Simulation summary

DFT-PBE gives La3Mn2Sn7 [P2/m, no. 10] a volume of 26.3 Å³/atom.
DFT-PBEsol predicts that Si2N2O [Cmc21] (+2.4% uniaxial strain along [100], other dimensions held) has an electron effective mass of 0.61 m_e.
DFT-r2SCAN predicts that MgO2Zn [R3m, no. 160] (P = 2 GPa) has a calculated smallest direct gap of 2.006 eV. In the lab, MgO2Zn (alloy, P63mc) shows a band gap of 4.5 eV (film).
DFT-PBEsol gives As2GeOSi [Cc, no. 9] (biaxial ε∥ = -2.4%, (100) plane) an electron effective mass of 0.31 m_e.
PET-OMat-S (machine-learned potential) gives Os [P6_3/mmc, no. 194] (under uniaxial strain of +1% in the [11-20] direction) (remark: without LO-TO splitting) a highest zone-center phonon of 205 cm-1.
r²SCAN+rVV10 predicts that CuO [P4/nmm] has a density of 5.808 g/cm³, a mean distance to the nearest neighbour of 1.929 Å, a lattice constant a of 3.817 Å, a lattice constant c of 3.123 Å and a mean distance from the Cu site to its 4 nearest neighbours of 1.929 Å. Experimentally, CuO (tenorite, C2/c) has a density of 6.5 g/cm³ (mineral specific gravity).
GW (G0W0@PBE) gives Al5BN6 [P3m1] a calculated smallest direct gap of 5.731 eV.
SevenNet-l3i5 (machine-learned potential) gives Co4GeSi3 [P2_1, no. 4] (under uniaxial strain of +3.6% in the [010] direction) a volume of 12.2 Å³/atom.
DFT-PBE gives MoSe6TaV2 [R3, no. 146] (biaxial ε∥ = +2.25%, (0001) plane) (remark: doubtful: the average over energy may be far from the value at the Fermi level itself, and can even change the other way) a spin polarisation near the Fermi level of 19.33 %.
DFT-PBEsol gives B1 MgO a bulk modulus of 158 GPa. In the lab, it shows a bulk modulus of 160.3 GPa (ground-state structure, not zinc-blende).
DFT-r2SCAN gives In2GaP2Bi [P3m1] a density of 5.715 g/cm³, a mean distance to the nearest neighbour of 2.520 Å, a lattice constant a of 4.273 Å, a lattice constant c of 10.48 Å and a mean distance from the Bi site to its 4 nearest neighbours of 2.731 Å.
DFT-PBE gives Ba2O6TiZr [P4/mmm, no. 123] (biaxial ε∥ = -1.2%, (001) plane) (remark: doubtful) a hole mass (harmonic mean over directions) of 1.183 m_e.
DFT-HSE06 gives HfO8Ti3 [Cmmm, no. 65] (biaxial ε∥ = +0.5%, (001) plane) a calculated band gap of 3.51 eV.
rev-vdW-DF2 predicts that Ga2Ge2Te5 [P-3m1, no. 164] has a density of 6.267 g/cm³, a mean distance to the nearest neighbour of 2.841 Å, a lattice constant a of 4.122 Å, a lattice constant c of 16.62 Å and a mean distance from the Ga site to its 6 nearest neighbours of 2.920 Å.
DFT-PBEsol predicts that rhombohedral BaO3Ti (under uniaxial strain of -0.8% in the [0001] direction) has a volume of 12.8 Å³/atom. As measured, unstrained BaO3Ti (R3m) has a volume of 12.84 Å³/atom (diffraction).
DFT-r2SCAN predicts that Cu5Mo2Ti3 [P3m1, no. 156] has a lattice constant a of 2.704 Å, a lattice constant c of 22.37 Å, a density of 7.661 g/cm³, a mean distance to the nearest neighbour of 2.631 Å, a shortest distance from Cu to its first shell of neighbours of 2.511 Å and a longest distance from Cu to its first shell of neighbours of 2.736 Å.
DFT-r2SCAN predicts that Zn2SSe [P3m1] has a mean electronic relative permittivity of 5.885.
DFT-r2SCAN gives Fe4YZr [F-43m, no. 216] a magnetic moment of 1.13 μB/atom.
DFT-PBEsol predicts that orthorhombic SbZn [Pbca, no. 61] (P = 2 GPa) has a volume of 23.0 Å³/atom. Measurements on SbZn (Pbca) at ambient pressure find a volume of 24.41 Å³/atom (diffraction).
PBE+U predicts that CoFe2O4 [Fd-3m, no. 227] (biaxial ε∥ = -3%, (001) plane) has a magnetic moment of 1.86 μB/atom. Experiment gives unstrained CoFe2O4 (spinel, Fd-3m) a saturation moment per atom of 0.529 μB.
DFT-r2SCAN gives TiTaGe2Si2 [C2] (remark: doubtful: it includes the strain energy of another functional's geometry) a formation energy of -0.36 eV/atom.
DFT-PBE predicts that α-cristobalite O2Si (biaxial ε∥ = +2.4%, (001) plane) has a lattice constant a of 5.214 Å, a lattice constant c of 7.163 Å, a density of 2.050 g/cm³, a mean distance to the nearest neighbour of 1.624 Å, a shortest distance from Si to its first shell of neighbours of 1.624 Å and a longest distance from Si to its first shell of neighbours of 1.625 Å. As measured, unstrained O2Si (cristobalite, P41212) has a density of 2.26 g/cm³ (X-ray density, phase in fly ash sintered at 1200 C, X-ray diffraction). As measured, unstrained O2Si (low cristobalite, P41212) has a = 4.973, c = 6.927 Å (from used silica brick, X-ray diffraction).
DFT-HSE06 predicts that Pb3Nb2O8 [C2] (on the lattice of Pb3V2O8) has a calculated band gap of 4.18 eV. In experiments on unstrained Pb3Nb2O8 (phase not stated), the band gap is 2.72 eV.
MACE-MPA-0 (machine-learned potential) gives Mn2P2O7 [P21/c] (remark: not the ground state) a volume of 12.0 Å³/atom. Experimentally, Mn2P2O7 (C2/m) has a volume of 11.45 Å³/atom (diffraction).
DFT-PBE predicts that Pd2Si [Fm-3m, no. 225] has a bulk modulus of 159 GPa.
MS2 predicts that HfN4Zr3 [Cmmm, no. 65] (shear strain of +3.38% between the [100] and [001] directions) has a density of states within about 0.2 eV of the Fermi level of 0.330 states/eV per atom.
r²SCAN+D3(BJ) predicts that MgPb [P4/mmm, no. 123] (biaxial ε∥ = +3.6%, (001) plane) (remark: doubtful: it relaxed to a cell whose proportions differ from the given one's by over 8%) has a volume of 25.6 Å³/atom.
DFT-PBE gives LaAl2B [P6222] a lattice constant a of 5.611 Å, a lattice constant c of 8.260 Å, a density of 4.505 g/cm³ and a mean distance to the nearest neighbour of 2.434 Å.
DFT-PBEsol gives Rb2SnCl6 [Fm-3m] (at 1 GPa) a lattice constant a of 9.894 Å, a density of 3.445 g/cm³, a mean distance to the nearest neighbour of 2.673 Å and a mean distance from the Rb site to its 12 nearest neighbours of 3.498 Å. Experiment gives Rb2SnCl6 (K2PtCl6 type (J11), Fm-3m) at ambient pressure a = 10.12 Å.
DFT-PBE gives sphalerite TeZn a volume of 29.5 Å³/atom. Experiment gives TeZn (F-43m) a volume of 28.08 Å³/atom (diffraction).
rVV10 gives Se5Te3Ti3W [P3m1, no. 156] a volume of 24.3 Å³/atom.
DFT-PBE gives wurtzite SZn [P6_3mc, no. 186] (under uniaxial strain of -3% in the [1-100] direction) a static dielectric constant of 9.1. As measured, unstrained SZn (phase not stated) has a static permittivity of 8.37 (single crystal).